Calculated properties

[HSE12s] InAl3Ga2N6 in Cm (remark: doubtful: it includes the strain energy of another functional's geometry): enthalpy of mixing ΔH_mix from the P31m end members InGa5N6 and InAl5N6 = -9.276 meV per atom
[MS0] Mg3Au2 in R-3m: N(E) within ~0.2 eV of E_F = 0.379 states/eV per atom
[PET-MAD-S 1.6 (machine-learned potential)] Pb2TlKCl6 in R3, under biaxial strain of +2% in the (10-10) plane: E_strained − E_unstrained = 1.660 meV per atom, average of the two in-plane principal stresses (tension taken as positive) = 0.405 GPa
[r²SCAN] Cu2Ni in Cmcm: theoretical energy band gap = 0.00 eV
[DSH] RbCsSbF5 in Amm2, under biaxial strain of +0.8% in the (100) plane: theoretical lowest direct bandgap = 8.631 eV
[MS1] ScYCSe in P-6m2: volume = 18.5 Å3/atom
[GGA-PBEsol] monoclinic Ga2Se3: theoretical lowest direct bandgap = 0.928 eV [experiment: band gap 1.98 eV (β, 300 K, electrical)]
[HLE17] ZnHgSe2 in P-4m2, pressure: 4.5 GPa: theoretical lowest direct bandgap = 0.938 eV
[HISS] Ge2C in I-4m2: lowest ω_opt(Γ) (< 0 if imaginary) = 112.5 cm⁻¹
[PET-OMat-S (machine-learned potential)] Cu3Ni in I4/mmm: enthalpy of formation = 0.01 eV/atom
[GGA-PBEsol] PbGe3 in P-4m2: enthalpy of formation = 0.19 eV/atom
[DFT-LDA] CaSrNBr in R-3m: theoretical lowest direct bandgap = 2.099 eV
[WC] Cu3AsTe2Se2 in C2, +3% strain applied along the [001] axis: N(E) within ~0.2 eV of E_F = 0.368 states/eV per atom
[GGA-PBEsol] ZrBi2CaO6 in R3, pressure: 3 GPa: lowest ω_opt(Γ) (< 0 if imaginary) = 85.18 cm⁻¹, average high-frequency dielectric constant = 5.843, static refractive index n(0) averaged over directions = 2.417, optical birefringence (extraordinary minus ordinary) = -0.087
[HSE] Cu4Ti3Si2 in P-62m, same cell size and shape as Ti3Cu4Ge2: N(E) within ~0.2 eV of E_F = 0.367 states/eV per atom
[r²SCAN] KRbP2F8 in C2 (remark: doubtful: two programs disagree under PBEsol): lattice parameter b = 4.712 Å, cell angle beta (conventional cell) = 105.2 deg
[r2SCAN+rVV10] SnAg2Ni2Sb in P4mm, same cell size and shape as Ag2Au2SnSb: N(E) within ~0.2 eV of E_F = 0.578 states/eV per atom
[r²SCAN] KRbCl2F2 in Cmcm: average high-frequency dielectric constant = 2.508, static refractive index n(0) averaged over directions = 1.584
[CAM-B3LYP] Al2Ga3BAs6 in P3m1, under biaxial strain of +1.6% in the (0001) plane: theoretical energy band gap = 3.17 eV
[HSE] Al3RhRu2 in Cmmm: lowest ω_opt(Γ) (< 0 if imaginary) = 138.0 cm⁻¹
[HSE06+D3(BJ)] Zr3S5Te in P3m1, pressure: 1.5 GPa: volume = 21.7 Å3/atom
[PET-OMat-S (machine-learned potential)] SnZrS4 in I-4: lowest ω_opt(Γ) (< 0 if imaginary) = 61.68 cm⁻¹
[PBEsol+D3] ZnO, +6.75% [0001]/[1-100] shear strain: E_strained − E_unstrained = 3.831 meV per atom, shear stress τ = 1.496 GPa
[r²SCAN] WPd3 in I4/mmm, at 2.5 GPa: relative volume variation = -0.975 %
[GGA-PBEsol] Cu3Ca2Si in R-3m: ρλ figure of merit for basal-plane transport = 15.80 10⁻¹⁶ Ω m², ρ_0λ along c = 9.818 10⁻¹⁶ Ω m², Poisson's ratio (Voigt–Reuss–Hill average) = 0.278, polycrystalline longitudinal elastic wave velocity v_l = 5.214 km/s, isotropic aggregate V_S = 2.890 km/s, θ_D from the mean sound velocity = 376.0 K
[MS-B86bl] GaAl3As2Bi2 in P3m1: theoretical energy band gap = 0.00 eV
[PET-MAD-S 1.6 (machine-learned potential)] Sb3AlP3As in Amm2 (remark: doubtful: it relaxed to a cell whose proportions differ from the given one's by over 8%): G_H = 15.05 GPa, E_VRH = 40.36 GPa, highest Gamma-point phonon wavenumber of the calculated cell = 297.8 cm⁻¹, Poisson's ratio (Voigt–Reuss–Hill average) = 0.341, polycrystalline longitudinal elastic wave velocity v_l = 3.460 km/s, isotropic aggregate V_S = 1.700 km/s
[r2SCAN+D4] Ag3PO4 in P-3m1, +0.5% strain applied along the [11-20] axis: volume = 13.6 Å3/atom [experiment: unstrained Ag3PO4 (P-43n): volume 13.68 Å³/atom (diffraction)]
[MACE-MPA-0 (machine-learned potential)] ZnAlV6 in Pm-3: lowest ω_opt(Γ) (< 0 if imaginary) = 58.05 cm⁻¹
[r²SCAN] SnPbK2As2 in P3m1: lowest ω_opt(Γ) (< 0 if imaginary) = 33.17 cm⁻¹
[WC] NbCo2B2 in I4/mmm: enthalpy of formation = -0.60 eV/atom
[r²SCAN] RuSc4 in I4/m: volume = 21.7 Å3/atom